Q: What does r2SCAN+DMFT at 600 K with a fixed double counting, paramagnetic give for Ti5Hg2C3 (space group R-3m)?
A: The paramagnet's gap by DMFT is 0.0 eV, the mass enhancement by DMFT is 1.11, the largest instantaneous local moment along one axis by DMFT is 1.56 μB and the paramagnet's largest lasting local moment along one axis by DMFT is 0.07 μB.

Q: What does PBEsol+DMFT at 600 K with a fixed double counting, paramagnetic give for D019 Ti3Ga (space group P63/mmc)?
A: The paramagnet's gap by DMFT is 0.0 eV, the mass enhancement by DMFT is 1.25, the electronic heat capacity coefficient γ by DMFT, per formula unit is 8.8 mJ/(mol K²), the largest instantaneous local moment along one axis by DMFT is 1.67 μB and the paramagnet's largest lasting local moment along one axis by DMFT is 0.16 μB.

Task: estimate the r2SCAN+DMFT at 600 K with a fixed double counting, paramagnetic result for Ti4ZnBi2 (space group I4/mcm).
Answer: paramagnet's gap by DMFT 0.0 eV, mass enhancement by DMFT 1.45, electronic heat capacity coefficient γ by DMFT, per formula unit 32.9 mJ/(mol K²), largest instantaneous local moment along one axis by DMFT 1.70 μB and paramagnet's largest lasting local moment along one axis by DMFT 0.45 μB

Task: estimate the r2SCAN+DMFT at 600 K with a fixed double counting, paramagnetic result for InRuO4 (space group P21/c).
Answer: paramagnet's gap by DMFT 0.0 eV, instantaneous local moment by DMFT 2.216 μB and lasting local moment by DMFT 1.68 μB

Q: What does r2SCAN+DMFT at 600 K with a fixed double counting, paramagnetic give for Gd3Ni8Sn4 (space group P6_3mc)?
A: The paramagnet's gap by DMFT is 0.0 eV, the mass enhancement by DMFT is 1.35, the electronic heat capacity coefficient γ by DMFT, per formula unit is 40.3 mJ/(mol K²), the largest instantaneous local moment along one axis by DMFT is 0.99 μB and the paramagnet's largest lasting local moment along one axis by DMFT is 0.15 μB.

Task: estimate the r2SCAN+DMFT at 600 K with a fixed double counting, paramagnetic result for Fe5Al6 (space group Immm).
Answer: paramagnet's gap by DMFT 0.0 eV, largest instantaneous local moment along one axis by DMFT 2.12 μB and lasting local moment by DMFT 1.61 μB

Q: What does r2SCAN+DMFT at 600 K with a fixed double counting, paramagnetic give for Ti3Mo3B4 (space group Amm2) (double counting: fixed, bands: r2scan, kelvin: 600)?
A: The paramagnet's gap by DMFT is 0.0 eV, the mass enhancement by DMFT is 1.09, the electronic heat capacity coefficient γ by DMFT, per formula unit is 6.3 mJ/(mol K²), the lasting local moment by DMFT is 0.07 μB and the instantaneous local moment by DMFT is 1.715 μB.

Task: estimate the r2SCAN+DMFT at 600 K with a fixed double counting, paramagnetic result for Mn2FeB2 (space group P4/mbm).
Answer: paramagnet's gap by DMFT 0.0 eV, largest instantaneous local moment along one axis by DMFT 2.12 μB and paramagnet's largest lasting local moment along one axis by DMFT 0.99 μB

Task: estimate the PBEsol+DMFT at 600 K with a fixed double counting, paramagnetic result for Mn2Ni (space group Pnma).
Answer: paramagnet's gap by DMFT 0.0 eV, largest instantaneous local moment along one axis by DMFT 3.68 μB and paramagnet's largest lasting local moment along one axis by DMFT 3.52 μB

Q: What does PBEsol+DMFT at 600 K with a fixed double counting, paramagnetic give for MnFeAl4 (space group P4/mmm)?
A: The paramagnet's gap by DMFT is 0.0 eV, the mass enhancement by DMFT is 2.82, the electronic heat capacity coefficient γ by DMFT, per formula unit is 40.1 mJ/(mol K²), the largest instantaneous local moment along one axis by DMFT is 2.35 μB and the paramagnet's largest lasting local moment along one axis by DMFT is 1.48 μB.

Task: estimate the r2SCAN+DMFT at 600 K with a fixed double counting, paramagnetic result for TiVGaN (space group P63mc) (double counting: fixed, bands: r2scan, kelvin: 600).
Answer: paramagnet's gap by DMFT 0.0 eV, mass enhancement by DMFT 1.31, electronic heat capacity coefficient γ by DMFT, per formula unit 6.7 mJ/(mol K²), paramagnet's largest lasting local moment along one axis by DMFT 0.30 μB and largest instantaneous local moment along one axis by DMFT 1.84 μB

Task: estimate the r2SCAN+DMFT at 600 K with a fixed double counting, paramagnetic result for Mn2VGe (space group Fm-3m) (double counting: fixed, kelvin: 600).
Answer: paramagnet's gap by DMFT 0.0 eV, paramagnet's largest lasting local moment along one axis by DMFT 0.69 μB and largest instantaneous local moment along one axis by DMFT 2.12 μB

Task: estimate the r2SCAN+DMFT at 600 K with a fixed double counting, paramagnetic result for Fe3Pt4Ag (space group P4/mmm).
Answer: paramagnet's gap by DMFT 0.0 eV, instantaneous local moment by DMFT 2.816 μB and lasting local moment by DMFT 2.58 μB

Q: What does PBEsol+DMFT at 600 K with a fixed double counting, paramagnetic give for Ti3AlC (space group Pm-3m)?
A: The paramagnet's gap by DMFT is 0.0 eV, the mass enhancement by DMFT is 1.21, the electronic heat capacity coefficient γ by DMFT, per formula unit is 7.7 mJ/(mol K²), the instantaneous local moment by DMFT is 1.606 μB and the lasting local moment by DMFT is 0.10 μB.

Task: estimate the PBEsol+DMFT at 600 K with a fixed double counting, paramagnetic result for TiTaN (space group P3m1) (double counting: fixed, bands: pbesol, kelvin: 600).
Answer: paramagnet's gap by DMFT 0.0 eV, mass enhancement by DMFT 1.09, electronic heat capacity coefficient γ by DMFT, per formula unit 2.1 mJ/(mol K²), paramagnet's largest lasting local moment along one axis by DMFT 0.00 μB and largest instantaneous local moment along one axis by DMFT 1.525 μB

Task: estimate the PBEsol+DMFT at 600 K with a fixed double counting, paramagnetic result for Sc3Ni6Ge2 (space group Im-3m).
Answer: paramagnet's gap by DMFT 0.0 eV, mass enhancement by DMFT 1.22, electronic heat capacity coefficient γ by DMFT, per formula unit 21.5 mJ/(mol K²), largest instantaneous local moment along one axis by DMFT 1.00 μB and paramagnet's largest lasting local moment along one axis by DMFT 0.06 μB

Q: What does PBEsol+DMFT at 600 K with a fixed double counting, paramagnetic give for Ba4Ir2O9 (space group P321) (double counting: fixed, bands: pbesol, kelvin: 600)?
A: The paramagnet's gap by DMFT is 0.0 eV, the paramagnet's largest lasting local moment along one axis by DMFT is 1.13 μB and the largest instantaneous local moment along one axis by DMFT is 1.744 μB.

Q: What does PBEsol+DMFT at 600 K with a fixed double counting, paramagnetic give for L21 Ru2TiGe (double counting: fixed, bands: pbesol, kelvin: 600)?
A: The paramagnet's gap by DMFT is 0.0 eV, the paramagnet's largest lasting local moment along one axis by DMFT is 0.04 μB and the largest instantaneous local moment along one axis by DMFT is 1.50 μB.

Task: estimate the PBEsol+DMFT at 600 K with a fixed double counting, paramagnetic result for Zr3TiCu2 (space group P4mm).
Answer: paramagnet's gap by DMFT 0.0 eV, mass enhancement by DMFT 1.04, electronic heat capacity coefficient γ by DMFT, per formula unit 8.8 mJ/(mol K²), largest instantaneous local moment along one axis by DMFT 1.66 μB and paramagnet's largest lasting local moment along one axis by DMFT 0.10 μB

Task: estimate the r2SCAN+DMFT at 600 K with a fixed double counting, paramagnetic result for TaCoNi2 (space group Pmmn) (double counting: fixed, bands: r2scan, kelvin: 600).
Answer: paramagnet's gap by DMFT 0.0 eV, mass enhancement by DMFT 1.35, electronic heat capacity coefficient γ by DMFT, per formula unit 5.4 mJ/(mol K²), paramagnet's largest lasting local moment along one axis by DMFT 0.20 μB and largest instantaneous local moment along one axis by DMFT 1.40 μB

Task: estimate the PBEsol+DMFT at 600 K with a fixed double counting, paramagnetic result for Fe2AlB2 MAB phase.
Answer: paramagnet's gap by DMFT 0.0 eV, mass enhancement by DMFT 2.37, electronic heat capacity coefficient γ by DMFT, per formula unit 28.3 mJ/(mol K²), largest instantaneous local moment along one axis by DMFT 1.81 μB and paramagnet's largest lasting local moment along one axis by DMFT 0.76 μB
As measured, it has a band gap of 0 eV (metallic, no gap).

Task: estimate the PBEsol+DMFT at 600 K with a fixed double counting, paramagnetic result for Fe4Pt (space group I4/m).
Answer: paramagnet's gap by DMFT 0.0 eV, largest instantaneous local moment along one axis by DMFT 2.60 μB and paramagnet's largest lasting local moment along one axis by DMFT 2.24 μB

Task: estimate the PBEsol+DMFT at 300 K, paramagnetic result for monoclinic Ba2CoSi2O7 (double counting: following, bands: pbesol, kelvin: 300).
Answer: paramagnet's gap by DMFT 5.0 eV, paramagnet's largest lasting local moment along one axis by DMFT 2.90 μB and largest instantaneous local moment along one axis by DMFT 2.89 μB

Task: estimate the PBEsol+DMFT at 600 K with a fixed double counting, paramagnetic result for Hf3Fe2Si3 (space group Cmcm).
Answer: paramagnet's gap by DMFT 0.0 eV, mass enhancement by DMFT 1.31, electronic heat capacity coefficient γ by DMFT, per formula unit 20.7 mJ/(mol K²), largest instantaneous local moment along one axis by DMFT 1.78 μB and paramagnet's largest lasting local moment along one axis by DMFT 0.41 μB